Calculated properties

PBE predicts that the neutral V(Ge) defect (site 2 of 2) in tetragonal SiGe5N8 [I-4] (28-atom host supercell) has a calculated maximum gap around the Fermi energy of 1.214 eV and a calculated E_gap (HOMO-LUMO) of 0.080 eV.
PBE predicts that the Ga(Ge) defect (site 6 of 9) in monoclinic Ge3Si [Cm] (Ga doping level: 3.7%) has a calculated E_gap (HOMO-LUMO) of 0.000 eV and a calculated maximum gap around the Fermi energy of 0.266 eV.
PBEsol gives a sheet of Mo2SeTe3 [P21/m] (2 layers) an ionization potential of 4.6 eV.
PBEsol gives tetragonal YSi2TaO8 [I-4] (remark: doubtful) an effective mass of electrons of 4.15 m_e.
BLYP+D3 gives the (010) facet of monoclinic InAlN2 (indium aluminum nitride) [Cm] (5.0-Å-thick slab) a calculated Eg of 0.8 eV. When Al0.5In0.5N (alloy, wurtzite, P63mc) is measured, the optical gap is 2.56 eV (film, sputtered on sapphire, degenerate n-type 10^20-10^21 cm-3, Burstein-Moss shifted).
PET-MAD-S 1.6 (machine-learned potential) gives rhombohedral SrPb2Al3Ge3H3 [R3] a mean atomic volume of 20 Å^3/atom.
PBE gives the (11-20) facet of rhombohedral ZrRuN2 (zirconium ruthenium nitride) [R-3m] (6.6-Å-thick slab) an average nearest-neighbour interatomic distance of 2.114 Å, a slab thickness between the outermost nuclei of 4.933 Å and a minimum distance between any two atoms of 2.096 Å.
rev-vdW-DF2 gives rhombohedral MnPSe3 [R-3] (remark: not the ground state) a lattice constant a of 6.307 Å, a cell parameter along the c axis of 19.64 Å, a D_calc of 4.754 g/cm³, an average nearest-neighbour interatomic distance of 2.326 Å and an average spacing between adjacent layers of 6.546 Å. When it is measured, a = 6.38, c = 20.023 Å (295 K, powder X-ray diffraction).